How well do first-principles methods describe Ho2Te5O13 (P-1)?

Volume. Calculations give 14.89 Å³/atom with r2SCAN+rVV10. Experiment gives 15.31 Å³/atom (diffraction) and 15.29 Å³/atom (diffraction).